First-principles data

HSE gives orthorhombic AlB2P3 (Cmc21, #36) a calculated largest eigenvalue gap in the neighborhood of the Fermi level of 1.797 eV and a calculated highest occupied to lowest unoccupied eigenvalue gap of 1.797 eV.
GGA-PBE predicts that a neutral germanium vacancy (VGe) (6-fold site) in rhombohedral Ge2SiN4 (R3m, #160) (supercell of 28 atoms) (remark: doubtful) has a calculated largest eigenvalue gap in the neighborhood of the Fermi level of 0.713 eV.
PBE+D3(BJ) predicts that a tin atom occupying an aluminum lattice site (SnAl) (site 2 of 6) in monoclinic Al2PAs (Cm, #8) (1 out of 18) has a calculated largest eigenvalue gap in the neighborhood of the Fermi level of 1.446 eV and a calculated highest occupied to lowest unoccupied eigenvalue gap of 0.000 eV.
HSE06@PBE predicts that a sulfur atom occupying a chlorine lattice site (SCl) (2-fold site) in triclinic hafnium tetrachloride (HfCl4) (P-1, #2) (1 out of 24) has a calculated largest eigenvalue gap in the neighborhood of the Fermi level of 2.782 eV, a calculated highest occupied to lowest unoccupied eigenvalue gap of 2.061 eV, a total spin moment per cell of 1 Bohr magnetons and a largest single-site spin moment (m_max) of 0.415 Bohr magnetons.
HSE06+D3(BJ) gives a neutral rubidium-on-cesium antisite defect (RbCs) in tetragonal Cs2RbI3 (I4/mmm, #139) (supercell of 30 atoms) a calculated largest eigenvalue gap in the neighborhood of the Fermi level of 4.939 eV and a calculated highest occupied to lowest unoccupied eigenvalue gap of 4.939 eV.
GGA-PBE gives monoclinic CuGaW2O8 (P2, #3) a calculated largest eigenvalue gap in the neighborhood of the Fermi level of 0.569 eV and a calculated highest occupied to lowest unoccupied eigenvalue gap of 0.569 eV.
DFT-LDA predicts that orthorhombic hafnium oxide (HfO2) (Pca21, #29) has a calculated largest eigenvalue gap in the neighborhood of the Fermi level of 4.226 eV and a calculated highest occupied to lowest unoccupied eigenvalue gap of 4.226 eV. In experiments on HfO2 (phase not stated), the band gap is 5.6 eV (approximate, gate dielectric).
GGA-PBE predicts that trigonal InAl2N3 (P3m1, #156) has a calculated largest eigenvalue gap in the neighborhood of the Fermi level of 0.608 eV and a calculated highest occupied to lowest unoccupied eigenvalue gap of 0.608 eV.
TPSS gives the neutral lithium interstitial (Li_i) in low quartz (silica) (supercell of 27 atoms) a calculated largest eigenvalue gap in the neighborhood of the Fermi level of 5.801 eV and a calculated highest occupied to lowest unoccupied eigenvalue gap of 0.000 eV. Experiment gives undoped SiO2 (quartz, P3121) a band gap of 9.0 eV (approximate).
revPBE+D3(BJ) gives a two-dimensional (2D) nanosheet of Zn2PBr a calculated largest eigenvalue gap in the neighborhood of the Fermi level of 0.414 eV and a calculated highest occupied to lowest unoccupied eigenvalue gap of 0.414 eV.
r²SCAN0 gives LaY2LuO6 (P3m1) a calculated largest eigenvalue gap in the neighborhood of the Fermi level of 6.610 eV and a calculated highest occupied to lowest unoccupied eigenvalue gap of 6.610 eV.
GFN1-xTB (tight binding) gives W3MoS5Se3 (Cm) a calculated largest eigenvalue gap in the neighborhood of the Fermi level of 1.514 eV and a calculated highest occupied to lowest unoccupied eigenvalue gap of 1.514 eV.
HSE gives an antimony atom occupying a silicon lattice site (SbSi) (site 2 of 3) in moissanite-6H (silicon carbide) (1 out of 24) a calculated largest eigenvalue gap in the neighborhood of the Fermi level of 2.583 eV and a calculated highest occupied to lowest unoccupied eigenvalue gap of 0.000 eV. In the lab, undoped SiC (6H, P63mc) shows a band gap of 3.03 eV (0 K, indirect).
GGA-PBE gives a neutral strontium-on-barium antisite defect (SrBa) (site 1 of 2) in orthorhombic Ba2SrTi3O9 (Amm2, #38) (supercell of 30 atoms) a calculated largest eigenvalue gap in the neighborhood of the Fermi level of 1.981 eV and a calculated highest occupied to lowest unoccupied eigenvalue gap of 1.981 eV.
GGA-PBE predicts that a neutral oxygen vacancy (VO) (site 4 of 8) in monoclinic ZrTi2GeO8 (Pm, #6) (supercell of 24 atoms) has a calculated largest eigenvalue gap in the neighborhood of the Fermi level of 2.152 eV and a calculated highest occupied to lowest unoccupied eigenvalue gap of 2.152 eV.
HSE06@PBE predicts that orthorhombic Mg2SeTe (Pmn21, #31) has a calculated largest eigenvalue gap in the neighborhood of the Fermi level of 2.729 eV and a calculated highest occupied to lowest unoccupied eigenvalue gap of 2.729 eV.
GGA-PBE predicts that a gallium atom occupying a germanium lattice site (GaGe) in orthorhombic GeSiO4 (Cmmm, #65) (1 out of 4) has a calculated largest eigenvalue gap in the neighborhood of the Fermi level of 2.862 eV and a calculated highest occupied to lowest unoccupied eigenvalue gap of 0.000 eV.
GGA-PBEsol predicts that an antimony atom occupying a tellurium lattice site (SbTe) in alpha-germanium telluride (1 out of 16) has a calculated largest eigenvalue gap in the neighborhood of the Fermi level of 0.229 eV and a calculated highest occupied to lowest unoccupied eigenvalue gap of 0.000 eV. In experiments on undoped GeTe (R3m), the optical gap is 0.8 eV (crystalline, approximate absorption edge, probably Burstein-shifted above the true gap).
r²SCAN gives a zinc atom occupying an indium lattice site (ZnIn) in rhombohedral InAlN2 (R3m, #160) (1 out of 7) (remark: doubtful: the moment doesn't fit the electron count, so bands are partly filled on this k-mesh) a calculated largest eigenvalue gap in the neighborhood of the Fermi level of 1.206 eV and a calculated highest occupied to lowest unoccupied eigenvalue gap of 0.000 eV. Experimentally, Al0.5In0.5N (alloy, wurtzite, P63mc) has an optical gap of 2.56 eV (film, sputtered on sapphire, degenerate n-type 10^20-10^21 cm-3, Burstein-Moss shifted).
HSE06@PBE predicts that a neutral Hf-on-Ge antisite (site 2 of 2) in HfZrGe2O8 (I-4) (24-atom cell) has a calculated largest eigenvalue gap in the neighborhood of the Fermi level of 6.239 eV and a calculated highest occupied to lowest unoccupied eigenvalue gap of 6.239 eV.
HSE03 gives a two-dimensional (2D) nanosheet of germanium selenide (GeSe) (with -1% equibiaxial strain applied in the sheet plane) a calculated largest eigenvalue gap in the neighborhood of the Fermi level of 2.853 eV and a calculated highest occupied to lowest unoccupied eigenvalue gap of 2.853 eV.
r²SCAN predicts that a tungsten atom occupying an indium lattice site (WIn) in corundum-type indium oxide (1 out of 12) has a calculated largest eigenvalue gap in the neighborhood of the Fermi level of 1.311 eV and a calculated highest occupied to lowest unoccupied eigenvalue gap of 0.000 eV. In the lab, undoped In2O3 (corundum type, R-3c) shows a band gap of 3.0 eV (approximate).
HSE gives a neutral aluminum vacancy (VAl) (site 3 of 3) in rhombohedral alumina (Al2O3) (R-3, #148) (supercell of 40 atoms) a calculated largest eigenvalue gap in the neighborhood of the Fermi level of 5.601 eV, a calculated highest occupied to lowest unoccupied eigenvalue gap of 1.302 eV, a total spin moment per cell of 3 Bohr magnetons and a largest single-site spin moment (m_max) of 0.649 Bohr magnetons. In experiments on undoped Al2O3 (phase not stated), the band gap is 8.8 eV.
r²SCAN gives an aluminum atom occupying a cadmium lattice site (AlCd) (next to 2 S and 2 Se) in orthorhombic Cd3SeS2 (Cmc21, #36) (dopant: Al, 16.7%) a calculated largest eigenvalue gap in the neighborhood of the Fermi level of 1.520 eV and a calculated highest occupied to lowest unoccupied eigenvalue gap of 0.000 eV.
mBJ predicts that monoclinic Cd2HgTe3 (Pm, #6) has a calculated largest eigenvalue gap in the neighborhood of the Fermi level of 0.986 eV and a calculated highest occupied to lowest unoccupied eigenvalue gap of 0.986 eV.
PBE0@PBE gives matlockite (PbFCl) a calculated largest eigenvalue gap in the neighborhood of the Fermi level of 5.206 eV and a calculated highest occupied to lowest unoccupied eigenvalue gap of 5.206 eV. Experiment gives PbFCl (P4/nmm) a band gap of 5.2 eV (single crystal, reflection spectroscopy).
B3LYP predicts that a boron atom occupying a silicon lattice site (BSi) (site 3 of 5) in trigonal PbSi5C6 (P3m1, #156) (1 out of 15) (remark: doubtful: the moment doesn't fit the electron count, so bands are partly filled on this k-mesh) has a calculated largest eigenvalue gap in the neighborhood of the Fermi level of 0.746 eV, a calculated highest occupied to lowest unoccupied eigenvalue gap of 0.000 eV, a total spin moment per cell of 0.556 Bohr magnetons and a largest single-site spin moment (m_max) of 0.106 Bohr magnetons.
HSE06@PBE gives a neutral cadmium self-interstitial (Cd_i) in orthorhombic CdZnSSe (Pmm2, #25) (supercell of 32 atoms) a calculated largest eigenvalue gap in the neighborhood of the Fermi level of 1.130 eV and a calculated highest occupied to lowest unoccupied eigenvalue gap of 1.130 eV. Experiment gives Cd0.5Zn0.5S0.5Se0.5 (wurtzite, P63mc) a band gap of 2.43 eV (film, 300 K, optical transmission).
HSE predicts that the neutral copper interstitial (Cu_i) in rhombohedral aluminum carbide (R-3m, #166) (supercell of 28 atoms) (remark: doubtful) has a calculated largest eigenvalue gap in the neighborhood of the Fermi level of 1.184 eV, a total spin moment per cell of 0.000 Bohr magnetons and a largest single-site spin moment (m_max) of 0.000 Bohr magnetons. As measured, undoped Al4C3 (R-3m) has a band gap of 2.3 eV (single crystal, optical absorption).
GGA-PBE predicts that a barium atom occupying a cesium lattice site (BaCs) in cubic perovskite cesium cadmium fluoride (Pm-3m, #221) (1 out of 8) has a calculated largest eigenvalue gap in the neighborhood of the Fermi level of 3.268 eV and a calculated highest occupied to lowest unoccupied eigenvalue gap of 0.000 eV.
GGA-PBEsol predicts that a neutral aluminum self-interstitial (Al_i) in rhombohedral InGa2AlP4 (R3m, #160) (supercell of 32 atoms) has a calculated largest eigenvalue gap in the neighborhood of the Fermi level of 0.387 eV and a calculated highest occupied to lowest unoccupied eigenvalue gap of 0.000 eV.
B3LYP predicts that cubic Cd3ZnS4 (P-43m, #215) has a calculated largest eigenvalue gap in the neighborhood of the Fermi level of 2.672 eV and a calculated highest occupied to lowest unoccupied eigenvalue gap of 2.672 eV.